First-principles data

MgSnO₃ (Pnma, No. 62) / HSE06 / computed smallest direct gap: 4.08 eV / computed band gap with SOC: 4.07 eV / calculated density: 5.81 g/cm³ / energy above the convex hull of competing phases: 82 meV per atom [experimental value: MgSnO3 (phase not stated): optical gap = 3.38 eV (film, direct allowed, spray-deposited from 1:1 Mg:Sn solution, annealed at 500 C, Tauc plot)]
Sr₂YSbO₆ (Fm-3m, No. 225) / HSE06 / computed smallest direct gap: 5.50 eV
Sb₃S₄Cl (Cc, No. 9) / HSE06 / computed smallest direct gap: 2.99 eV / computed band gap with SOC: 2.80 eV / calculated density: 3.27 g/cm³ / energy above the convex hull of competing phases: 20 meV per atom
Ag₂InGaTe₄ (I-4, No. 82) / HSEsol / computed smallest direct gap: 1.10 eV / computed band gap with SOC: 0.86 eV / calculated density: 6.05 g/cm³ / energy above the convex hull of competing phases: 1 meV per atom [experimental value: AgGa0.5In0.5Te2 (alloy, I-42d): band gap = 1.14 eV (film, optical absorption)]